Within r²SCAN, Au₂Ni₉O₁₃ in Cm, #8 is found to have an E_form of -0.91 eV per atom. A (100) slab of Zn₁₂Mg₁₇ in I-43m, #217 was studied in r²SCAN, where its work function φ equals 3.96 eV. In experiments on GeO2 (α, tetragonal, P42/mnm), the density is 6.239 g/cm³ (293 K). Within SCAN, alpha-PbO2-type GeO₂ in Pbcn, #60 is found to have a theoretical density of 6.32 g/cm^3. SnAu₂BaSe₄ in P-42₁c, #114 was studied in r²SCAN (remark: another defect is cheaper), where its minimum anti-site pair energy equals 2.18 eV. Within r²SCAN, GaZnBaO in P4/nmm, #129 is found to have an E_form of -1.41 eV per atom. Within r²SCAN, TcAl₇Ag₇HF₃₂ in P1, #1 is found to have a theoretical density of 4.54 g/cm^3, a formation energy ΔEcp relative to the most competing phases of 61 meV per atom and a crystal binding energy relative to isolated atoms of 4.54 eV per atom. Experiment gives BaF2 (Fm-3m) a volume of 19.86 Å³/atom (diffraction). Within r²SCAN, orthorhombic BaF2 in Pnma is found to have a V/N of 17.9 Å³ per atom. Ba2LaN2 in R-3m was studied in r2SCAN+rVV10, where its interlayer sliding barrier equals 0.07 meV/Å^2 and its energy barrier for interlayer sliding at the more resistant gap if two exist equals 0.07 meV/Å^2. Within r²SCAN, AgAuSe in C2/m is found to have a shear modulus G of 10 GPa and a Young's modulus of 28 GPa. Within r2SCAN+rVV10, B₃Se₂S in P-3m1, #164 is found to have a shear modulus G of 42 GPa and a Young's modulus of 100 GPa. Bi₂Hg₂Pt₃ in Cmcm, #63 was studied in r²SCAN, where its V/N equals 24.1 Å³ per atom. Within r2SCAN+rVV10, CuLiSiS₃ in P4₂/mnm, #136 is found to have a shear modulus G of 10 GPa and a Young's modulus of 29 GPa. Within r²SCAN, a (11-21) slab of La₂Li₃As₃ in P6₃/mcm, #193 is found to have a r2SCAN molecular adsorption energy of NH₃ of -0.89 eV. In experiments on SrO (cubic, Fm-3m), the Young's modulus is 143 GPa (polycrystal, 293 K, isotropic average from single-crystal data). In experiments on SrO (rocksalt, Fm-3m), the shear modulus is 59 GPa. Within r²SCAN, SrO in P6₃/mmc, #194 is found to have a shear modulus G of 51 GPa and a Young's modulus of 129 GPa. Nb₂₄NaC₁₂O₈ in P-3m1, #164 was studied in r²SCAN, where its E_form equals -1.19 eV per atom. Within r2SCAN+rVV10, the (001) surface of CsY3Ga2Te4 in P2/m (another cut) is found to have a surface formation energy of 0.31 J/m^2. BaMgSn in P4/nmm was studied in r²SCAN, where its calculated band gap Eg equals 0.00 eV. Within r2SCAN+rVV10, Ir₂SrP₂ in P3₂21, #154 is found to have a compression modulus of 147 GPa. Experimentally, SnP3 (R-3m) has a volume of 20.65 Å³/atom (diffraction). Within r2SCAN+rVV10, SnP₃ in R-3m, #166 is found to have a V/N of 20.9 Å³ per atom. Within r2SCAN+rVV10, InFeTeO₆ in P321, #150 is found to have a net magnetic moment μ of 0.00 μB per atom. Cd₃Cu in P6₃/mmc, #194 was studied in r2SCAN+rVV10, where its compression modulus equals 85 GPa. Within r²SCAN, a (110) slab of Os₂TbP in P2₁/c, #14 is found to have a work function φ of 3.07 eV. Within r²SCAN, ordered Mg₁.₅Zn₇.₅GeF₂₀ in P1, #1 is found to have a shear modulus G of 35 GPa and a Young's modulus of 94 GPa. PbCu₂₄Ge₇ in Imm2, #44 was studied in r²SCAN, where its V/N equals 12.7 Å³ per atom. Within r²SCAN, NbMg₂Na₃O₆ in Fddd, #70 is found to have an E_form of -2.60 eV per atom. W₄Mg₃Se₄S₄Cl₆ in P3, #143 was studied in r2SCAN+rVV10, where its V/N equals 21.8 Å³ per atom. ScKTe₂ in P6₃/mmc, #194 was studied in HSE06, where its calculated minimum vertical gap between the valence and conduction bands equals 2.28 eV and its calculated Eg (with SOC) equals 1.31 eV. Within G₀W₀@r2SCAN, CaO in P6₃/mmc, #194 is found to have a calculated minimum direct band gap (G0W0+SOC) of 7.02 eV and a calculated offset of the smallest direct gap above the band gap in G0W0 with SOC of 0.43 eV. Y4Sc3S8 in I4/mmm was studied in r²SCAN, where its E_form equals -2.25 eV per atom. Al₃MgLiP₄ in Pmn2₁, #31 was studied in HSE06, where its calculated minimum vertical gap between the valence and conduction bands equals 2.65 eV. Within r²SCAN, AlFe₅Zr₃ in P6₃/mcm, #193 is found to have a compression modulus of 134 GPa. The (10-1) surface of Ti5TaC6 in C2/m was studied in r²SCAN, where its work function φ equals 4.18 eV.